formula, symmetry, system, theory, volume [Å³ per atom], observed
GaAlBSb₃, No. 8, -, r²SCAN, 25.5, -
V2TaSi2, P4/mbm, -, MACE-MPA-0 (machine-learned potential), 13.9, -
Ca₂Ag₂SeTeF₂, No. 99, -, PBE0, 19.8, -
titanium aluminum boride (TiAlB₄), No. 191, 1/1 SL, PET-MAD-S 1.6 (machine-learned potential), 8.4, -
ordered ZrCuGa₀.₅Al₀.₅, No. 187, -, SG4, 16.3, -
Na₂HgSnS₃Te, No. 8, -, GGA-PBEsol, 27.0, -
wurtzite CdS, P63mc, +1% uniaxial strain along [0001], r2SCAN+D3(BJ), 25.1, unstrained CdS (P63mc): volume 25.12 Å³/atom (diffraction)
intermetallic YMgAl, No. 74, -, OFR2, 22.2, -
Bi2VO5, Cmc21, -, GGA-PBEsol, 15.1, -
ordered Sc₀.₂₅In₀.₂₅Al₀.₅N, No. 12, -1% (001) biaxial strain, MACE-MPA-0 (machine-learned potential), 10.2, -
La4Pt4I3Br, Cm, -, r2SCAN+D3(BJ), 31.8, -
wulfenite (PbMoO4), I41/a, at 6 GPa, r²SCAN, 14.0, PbMoO4 (I41/a) at ambient pressure: volume 14.90 Å³/atom (diffraction)
AuSbSe2, R-3m, -, PET-OMat-S (machine-learned potential), 23.6, -
titanium copper germanide (Ti₂CuGe), No. 123, -1% (001) biaxial strain, r²SCAN, 14.6, -
ordered AgZnInTe₁.₅Se₁.₅, No. 1, -, GGA-PBEsol, 28.3, -
GaAlB2As4, Amm2, -, MACE-MPA-0+D3(BJ) (machine-learned potential), 17.9, -
intermetallic BaPd₂, No. 191, -, HSE, 26.2, -
Fe2GaV, Fm-3m, -0.75% biaxial strain in the (001) plane, PET-MAD-S 1.6 (machine-learned potential), 11.3, -
CuPN2, I-42d, -0.8% biaxial strain in the (110) plane, GGA-PBEsol, 9.4, -
ordered In₂Se₂.₅S₀.₅, No. 8, uniaxial strain ε = -2.4% along [010], r2SCAN+D3(BJ), 25.2, -
Mo₃Si₄C₇, No. 160, -, HSE, 11.2, -
Au₂CdGeTe₄, No. 121, -, HSE12s, 31.6, -
Zr6PtSb2, P-62m, +1.2% biaxial strain in the (11-20) plane, r²SCAN, 22.3, -
calcium magnesium rhodium nitride (CaMgRh₂N₂), No. 69, -, AM05, 14.3, -